crystal	space group	system	experiment	functional	remark	result
MoNbV₄	F-43m	-	-	HSE06 hybrid DFT	doubtful: the average over energy may be far from the value at the Fermi level itself, and can even change the other way	near-Fermi-level density of states (DOS, window half-width ≈ 0.2 eV) 0.264 states/eV per atom
ScAg₅Si	P4/mmm	-	-	MS-PBEl	-	near-Fermi-level density of states (DOS, window half-width ≈ 0.2 eV) 0.470 states/eV per atom
antiperovskite La₃AlC	-	-	-	DFT (PBEsol)	-	near-Fermi-level density of states (DOS, window half-width ≈ 0.2 eV) 0.796 states/eV per atom; direction-averaged ω_p 3.049 eV; mean ρ_0 × λ over crystal directions 20.45 10⁻¹⁶ Ω m²
Hf₂Au₃Cu	P4mm	-	-	OFR2	-	near-Fermi-level density of states (DOS, window half-width ≈ 0.2 eV) 0.491 states/eV per atom
L12 FePd₃	-	at 5 gigapascals	FePd3 (ordered AuCu3 type, Pm-3m) at ambient pressure: ordered moment 2.73 μB (for Fe)	DFT (PBEsol)	-	near-Fermi-level density of states (DOS, window half-width ≈ 0.2 eV) 0.927 states/eV per atom; mean magnitude of the group velocity on the Fermi surface 2.971 10⁵ m/s; spin polarization near E_F -48.98 %; largest on-site spin moment 3.302 Bohr magnetons
α-VIr	-	uniaxially strained by -1.5% along [100]	-	PBEsol+SOC	doubtful: the average over energy may be far from the value at the Fermi level itself, and can even change the other way	near-Fermi-level density of states (DOS, window half-width ≈ 0.2 eV) 0.678 states/eV per atom
RuCo3	R-3m	-	-	optB86b-vdW	-	near-Fermi-level density of states (DOS, window half-width ≈ 0.2 eV) 1.478 states/eV per atom; mean magnitude of the group velocity on the Fermi surface 2.813 10⁵ m/s; spin polarization near E_F -36.19 %; largest on-site spin moment 1.670 Bohr magnetons
α′-Ag3In	Pm-3m	+1.12% shear strain between [001] and [110]	-	DFT-LDA	-	near-Fermi-level density of states (DOS, window half-width ≈ 0.2 eV) 0.284 states/eV per atom; mean magnitude of the group velocity on the Fermi surface 12.48 10⁵ m/s; strain energy per atom -0.008 meV per atom; shear component of the stress tensor 0.191 GPa
WMo₂	Fd-3m	-	-	r2SCAN meta-GGA	-	near-Fermi-level density of states (DOS, window half-width ≈ 0.2 eV) 1.204 states/eV per atom
La7In	Fm-3m	+1.5% uniaxial strain along [110]	-	HSE06 hybrid DFT	-	near-Fermi-level density of states (DOS, window half-width ≈ 0.2 eV) 1.129 states/eV per atom; strain energy per atom 0.366 meV per atom; longitudinal stress in uniaxial tension (+) or compression (−) 0.362 GPa
Ni₃InSi₂	P6/mmm	-	-	rSCAN	-	near-Fermi-level density of states (DOS, window half-width ≈ 0.2 eV) 0.283 states/eV per atom
BaPdZnGa	R3m	-	-	r²SCAN+SOC	-	near-Fermi-level density of states (DOS, window half-width ≈ 0.2 eV) 0.492 states/eV per atom; mean magnitude of the group velocity on the Fermi surface 5.847 10⁵ m/s
Mg₃Au₂Cu	Cmmm	-	-	AM05	-	near-Fermi-level density of states (DOS, window half-width ≈ 0.2 eV) 0.271 states/eV per atom
fluorite-type PtAl₂	-	-	-	r²SCAN+rVV10	-	near-Fermi-level density of states (DOS, window half-width ≈ 0.2 eV) 0.378 states/eV per atom; mean magnitude of the group velocity on the Fermi surface 10.33 10⁵ m/s
InAl₂NAs₂	Immm	-	-	DFT (PBEsol)	-	near-Fermi-level density of states (DOS, window half-width ≈ 0.2 eV) 0.274 states/eV per atom; Voigt–Reuss–Hill shear modulus 50.49 GPa; E_Hill 129.0 GPa; ν_VRH 0.278; v_L (polycrystal) 5.300 km/s; polycrystalline transverse sound velocity 2.941 km/s
Mg4IrCu	I422	at 5 GPa	-	r2SCAN meta-GGA	-	near-Fermi-level density of states (DOS, window half-width ≈ 0.2 eV) 0.197 states/eV per atom